Simulation summary

formula  space group  case  functional  remark  result  lab value
B32 GaLi  -  constrained to the LiAl lattice  PBEsol  -  density of states within about 0.2 eV of the Fermi level 0.193 states/eV per atom; mean Fermi velocity 5.919 10⁵ m/s  -
LiCoF4  P21/c  -1% uniaxial strain along [100]  PBE0  not the ground state  calculated band gap 4.74 eV  -
AlBN2  P-6m2  -  PET-MAD-S 1.6 (machine-learned potential)  doubtful: it includes the strain energy of another functional's geometry  formation energy -0.55 eV per atom  -
ordered PbZr0.5Ti0.5O3  I4mm, no. 107  biaxially strained by -0.8% in the (001) plane  PBE  -  calculated smallest direct gap 2.729 eV  -
ordered Hf0.75Zr0.25Se2  -  two-dimensional crystal  HSE03  -  calculated band gap 1.08 eV  -
ZrC  Fm-3m, no. 225  constrained to the TaC lattice  PBE  -  density of states within about 0.2 eV of the Fermi level 0.135 states/eV per atom; shear modulus (Hill average) 224.6 GPa; Young's modulus (Hill average) 566.6 GPa; elastic constant C11 835.6 GPa; elastic constant C12 176.5 GPa; elastic constant C44 172.9 GPa  unstrained ZrC (Fm-3m): shear modulus = 162 GPa, C11 = 470 GPa (roughly, at room temperature, from phonon dispersion curves), C12 = 100 GPa (roughly, at room temperature, from phonon dispersion curves), C44 = 160 GPa (roughly, at room temperature, from phonon dispersion curves); unstrained ZrC (cubic, Fm-3m): Young's modulus = 407 GPa (293 K, polycrystal average from single-crystal data)
Al5PSb4  R3m  -  PBE  -  density 3.837 g/cm³; mean distance to the nearest neighbour 2.598 Å; lattice constant a 4.305 Å; lattice constant c 52.81 Å; mean distance from the Al site to its 4 nearest neighbours 2.640 Å  -
GaSb  I-4m2, no. 119  -  LDA  -  volume 22.3 Å³ per atom  -
ordered CdSn0.5Si0.5N2  Pc, no. 7  +3% [010]/[001] shear strain  WC  -  electron effective mass 0.13 electron masses  -
VHf3O8  C2/m, no. 12  uniaxially strained by +1% along [010]  CHGNet 0.3.0 (machine-learned potential)  -  volume 12.1 Å³ per atom  -
Mo2WTa  P2/m, no. 10  -  EAM (force field)  -  lowest optical phonon at the zone centre (negative if imaginary) 107.9 cm⁻¹  -
rock-salt TiN  Fm-3m  -2% biaxial strain in the (110) plane  MEAM (force field)  -  volume 9.3 Å³ per atom  unstrained TiN (Fm-3m): volume = 9.49 Å³/atom (diffraction)
MnCdTe2  P3m1, no. 156  under an applied pressure of 1.5 GPa  PBEsol  doubtful: the gap is so narrow that the bands may be crossed or inverted  calculated band gap 0.03 eV  MnCdTe2 (alloy, F-43m) at ambient pressure: band gap = 2.1 eV (293 K, optical absorption edge)
Sn6In2CoAu  C2, no. 5  -  PBEsol  -  volume 22.9 Å³ per atom  -
ordered Ta0.25Nb0.75N  R-3m, no. 166  -  PBEsol  -  formation energy -1.14 eV per atom  -
Si2GeO6  C2, no. 5  -  PBEsol  -  electron effective mass 0.52 electron masses  -
ordered Ge0.75Si0.25  P3m1, no. 156  biaxially strained by -1.5% in the (0001) plane  B3PW91  -  calculated band gap 1.14 eV  -
AuGa  P3m1  -  LDA  -  calculated band gap 0.00 eV  AuGa (Pnma): band gap = 0 eV (a metal, no gap)
BaSrHfZrO6  F-43m  -  PBEsol  -  formation energy -3.44 eV per atom  -
Mg3Sb2  P-3m1, no. 164  -  LAK  -  calculated band gap 0.57 eV  band gap = 0.82 eV (hexagonal)
NiFeRuSi6  Imm2, no. 44  -  PBEsol  -  volume 13.3 Å³ per atom  -
MgZn5O6  Cm  +1.6% biaxial strain in the (001) plane  vdW-DF-cx  -  hole mass (harmonic mean over directions) 0.615 m_e; energy relative to the unstrained cell 3.236 meV/atom; mean in-plane stress, positive in tension 2.844 GPa  -
Al6CoRu3  P3m1, no. 156  -  PET-OMat-S (machine-learned potential)  -  formation energy -0.42 eV per atom  -
Ta2BiLiN4  I-4m2, no. 119  -  PET-MAD-S 1.6 (machine-learned potential)  -  lowest optical phonon at the zone centre (negative if imaginary) -101.4 cm⁻¹  -
CoFe2  R32, no. 155  biaxially strained by -2.25% in the (0001) plane  WC  -  density of states within about 0.2 eV of the Fermi level 1.351 states/eV per atom  -
Ti2CN  R-3m, no. 166  biaxially strained by +2.25% in the (0001) plane  r2SCAN  -  density of states within about 0.2 eV of the Fermi level 0.303 states/eV per atom; mean Fermi velocity 6.334 10⁵ m/s  -
CuCs2PBr6  P4/mmm, no. 123  -  SevenNet-l3i5 (machine-learned potential)  -  elastic constant C44 11.93 GPa; Poisson's ratio (Hill average) 0.247; longitudinal speed of sound in a polycrystal 3.048 km/s; transverse speed of sound in a polycrystal 1.767 km/s; elastic Debye temperature 185.5 K  -
γ-CuCl  -  +1.5% (110) biaxial strain, out-of-plane dimension fixed  HSE06  -  calculated smallest direct gap 2.297 eV  unstrained CuCl (F-43m): band gap = 3.4 eV
ordered InP0.5As0.25Sb0.25  Cm, no. 8  -  PBE  -  calculated band gap 0.00 eV  -
CaTi2Pb2  P4/nmm  -  SCAN  -  density of states within about 0.2 eV of the Fermi level 1.356 states/eV per atom  -
ordered Zn2Ge0.5Si0.5O4  I-4, no. 82  uniaxially strained by +4.5% along [100]  PBEsol  -  energy relative to the unstrained cell 4.999 meV/atom; uniaxial stress, positive in tension 3.302 GPa  -
ordered In0.5Ga0.5Sb  P3m1, no. 156  biaxially strained by +2% in the (0001) plane  PBEsol  -  strain normal to the (0001) plane -1.050 %  -